First-principles data

Task: estimate the PBEsol+U+V (U and V by linear response) result for orthorhombic BaDy2MnO5 (Pnma, #62) (element: Mn) (remark: 4f levels left out).
Answer: band gap calculated with PBEsol+U+V 2.35 eV

Q: What does PBEsol+U+V (U and V by linear response) give for layered perovskite O4Sr2V (element: V)?
A: The band gap calculated with PBEsol+U+V is 1.39 eV.
As measured, O4Sr2V (I4/mmm) has a band gap of 0.2 eV (film, optical conductivity).

Q: What does PBEsol+U+V (U and V by linear response) give for tetragonal Mn2O4Ti (P4322, #95) (element: Mn)?
A: The band gap calculated with PBEsol+U+V is 2.68 eV.

Task: estimate the PBEsol+U+V (U and V by linear response) result for Magnéli phase O9V5 (element: V).
Answer: band gap calculated with PBEsol+U+V 1.72 eV
When it is measured, the band gap is 0.2 eV.